DFT results

[PBE+U] CrMg2P2O9 (Iba2): cell parameter a = 8.973 Å, lattice constant b = 8.999 Å, lattice parameter c = 9.198 Å
[PBE+D3(BJ)] H4GaNF4 (I4/mcm): cell parameter a = 5.321 Å, lattice parameter c = 12.82 Å, calculated density = 2.996 g/cc, ⟨dNN⟩ = 1.463 Å
[PBE+U] strontium vanadium rhenium oxide Sr3V2ReO9 (C2): cell parameter a = 9.700 Å, lattice constant b = 5.630 Å, lattice parameter c = 6.894 Å, β (conventional cell) = 90.30 degrees
[PBEsol] hafnium zirconium titanium oxide Hf2ZrTiO8 (P-42m), -1.5% equibiaxial strain in (001): cell parameter a = 4.962 Å, lattice parameter c = 5.102 Å, calculated density = 8.249 g/cc, ⟨dNN⟩ = 1.977 Å, shortest Zr–neighbor distance in the first coordination shell = 2.118 Å, maximum distance from Zr to its first-shell neighbors = 2.254 Å
[PBE+D3(BJ)] Ga4TeSe2S (P3m1): cell parameter a = 3.809 Å, lattice parameter c = 15.96 Å, calculated density = 4.940 g/cc, ⟨dNN⟩ = 2.467 Å
[PBEsol] hafnium titanium oxide Hf2TiO6 (I4/mmm), at 8 GPa: cell parameter a = 3.474 Å, lattice parameter c = 14.74 Å, calculated density = 9.346 g/cc, ⟨dNN⟩ = 2.118 Å, shortest Ti–neighbor distance in the first coordination shell = 2.097 Å, maximum distance from Ti to its first-shell neighbors = 2.097 Å
[PBEsol] orthorhombic nickel monosilicide (Pnma), -2.4% equibiaxial strain in (010): cell parameter a = 4.994 Å, lattice constant b = 3.456 Å, lattice parameter c = 5.374 Å, calculated density = 6.214 g/cc, ⟨dNN⟩ = 2.257 Å, shortest Ni–neighbor distance in the first coordination shell = 2.257 Å [experiment: NiSi (Pnma): a = 5.15, b = 3.35, c = 5.6 Å (powder, X-ray diffraction, on the paper's own axes); unstrained NiSi (B31 (MnP type), Pnma): density 5.86 g/cm³]
[PBEsol] tantalum germanide Ta5Ge3 (I4/mcm): cell parameter a = 6.601 Å, lattice parameter c = 11.97 Å, calculated density = 14.30 g/cc, ⟨dNN⟩ = 2.621 Å, shortest Ge–neighbor distance in the first coordination shell = 2.544 Å, maximum distance from Ge to its first-shell neighbors = 2.993 Å [experiment: a = 6.599, c = 12.01 Å (α)]
[PBE] calcium bismuth tantalum oxide Ca2BiTaO6 (I4/m), at 2.5 GPa: cell parameter a = 5.789 Å, lattice parameter c = 8.445 Å, calculated density = 6.643 g/cc, ⟨dNN⟩ = 2.117 Å, shortest O–neighbor distance in the first coordination shell = 1.972 Å, maximum distance from O to its first-shell neighbors = 2.000 Å
[r2SCAN] Ga3Al5As8 (P3m1), -1.2% biaxial strain in the (11-20) plane: cell parameter a = 3.973 Å, lattice parameter c = 26.03 Å, calculated density = 4.361 g/cc, ⟨dNN⟩ = 2.436 Å, shortest As–neighbor distance in the first coordination shell = 2.434 Å, maximum distance from As to its first-shell neighbors = 2.450 Å
[PBE] hexagonal LaCl3 (P63/m), +3.6% biaxial strain in the (0001) plane: cell parameter a = 7.866 Å, lattice parameter c = 4.245 Å, calculated density = 3.581 g/cc, ⟨dNN⟩ = 2.927 Å, shortest Cl–neighbor distance in the first coordination shell = 2.927 Å, maximum distance from Cl to its first-shell neighbors = 3.547 Å [experiment: unstrained LaCl3 (P63/m): density 3842 kg/m³ (298 K); unstrained LaCl3 (Y(OH)3 type, P63/m): a = 7.48, c = 4.38 Å]
[PBEsol] fluorite calcium difluoride: cell parameter a = 5.421 Å, calculated density = 3.256 g/cc, ⟨dNN⟩ = 2.347 Å [experiment: a = 5.46 Å (fluorite, 298 K), density 3.18 g/cm³ (natural)]
[PBEsol] dilithium telluride (Fm-3m), at 4 GPa: cell parameter a = 6.206 Å, calculated density = 3.932 g/cc, ⟨dNN⟩ = 2.687 Å [experiment: Li2Te (cF12, Fm-3m) at ambient pressure: a = 6.51 Å; Li2Te (fluorite, Fm-3m) at ambient pressure: density 3.39 g/cm³ (X-ray)]
[PBEsol] indium gallium aluminum antimonide InGa3Al2Sb6 (P3m1): cell parameter a = 4.378 Å, lattice parameter c = 21.46 Å, calculated density = 5.167 g/cc, ⟨dNN⟩ = 2.663 Å
[LDA] BiSbTe3 (C2): cell parameter a = 11.02 Å, lattice constant b = 7.805 Å, lattice parameter c = 7.688 Å, calculated density = 7.551 g/cc, ⟨dNN⟩ = 2.934 Å, β (conventional cell) = 108.3 degrees
[PBE] cobalt nickel cadmium carbide Co3Ni3Cd2C2 (P4mm): cell parameter a = 3.848 Å, lattice parameter c = 7.693 Å, calculated density = 8.773 g/cc, ⟨dNN⟩ = 2.072 Å, shortest Ni–neighbor distance in the first coordination shell = 1.920 Å, maximum distance from Ni to its first-shell neighbors = 1.947 Å